With DFT-r2SCAN, we obtain for the (0 0 1) surface plane of rock-salt MgTe (film 14.9 angstroms in thickness) a surface energy γ of 0.29 J/m2.

Calculations on a thin film exposing the (11-20) face of TaVC2 (approx. thickness: 9 Å, orientation: {110} (parent cubic basis)) with DFT-PBE yield a near-Fermi-level density of states (DOS, window half-width ≈ 0.2 eV) of 0.472 states/eV per atom.

Calculations on the (110) surface of Rb2KCrF6 in Fm-3m (9.5 Å film) with PW91 (remark: doubtful: it includes the strain energy of another functional's geometry) yield a surface energy γ of 0.43 J/m2.

With PBE+D3(BJ), we obtain for HgCd2Zn3S6 in P1 (remark: doubtful: it includes the strain energy of another functional's geometry) an excess enthalpy over a mechanical mixture of Cm ZnHgS2 and Cm ZnCdS2 of 0.528 meV/atom.

Calculations on the (001) surface of GdGaO3 in C2/m (5.8 Å film) with DFT-PBEsol yield an EA of 4.92 eV.

Calculations on the Pb_{Al} defect in AlIn2Sb3 in I-4m2 (sublattice concentration 1/5) with DFT-r2SCAN yield an energy of substitution of 1.03 eV.

Calculations on a 2D sheet of Sn2GeS2Se4 with PBE+D3(BJ) (remark: doubtful) yield an ionisation energy of 5.71 eV.

As measured, LaOCl (P4/nmm) has a volume of 19.46 Å³/atom (diffraction). With RPBE, we obtain for tetragonal LaOCl in P4/nmm a volume per atom of 20.6 Å3/atom.

Calculations on In3GaSb4 in Cm with PET-MAD-S 1.6 (machine-learned potential) yield a Debye characteristic temperature from elastic data of 206.0 K.

With PBE+D3, we obtain for the (0 0 1) surface plane of Ag2Li in P2/m (film 20.2 angstroms in thickness) an E_vac − E_F of 3.43 eV.

With DFT (LDA), we obtain for Mg in Cmcm a near-Fermi-level density of states (DOS, window half-width ≈ 0.4 eV) of 0.406 states/eV per atom.

Experiment gives the (110) surface of ZnSe (F-43m) an electron affinity of 4.12 eV ((110) face, photoemission ionisation energy minus band gap). With DFT-PBE, we obtain for the (1 1 0) surface plane of sphalerite ZnSe (film 13.9 angstroms in thickness) an EA of 3.85 eV.

With DFT-PBE, we obtain for the (11-20) surface plane of Ga2NP in P3m1 (film 5.3 angstroms in thickness) an ionisation energy of 5.41 eV.

Calculations on InBi4SbTe9 in Cm with vdW-DF-cx (remark: doubtful: it includes the strain energy of another functional's geometry) yield a formation energy per atom of -0.22 eV/atom.

With DFT (LDA), we obtain for ordered Al0.5In0.5N in P-4m2 (remark: doubtful: it includes the strain energy of another functional's geometry) an excess enthalpy over a mechanical mixture of F-43m InN and F-43m AlN of 49.77 meV/atom.

When SnS2 (P-3m1) is measured, the electron affinity is 4.16 eV (single crystal, 300 K, slight surface contamination, possible band bending, XPS and IPES). With HSE06@PBE, we obtain for a 2D sheet of 1T-SnS2 (2L) an EA of 5.00 eV.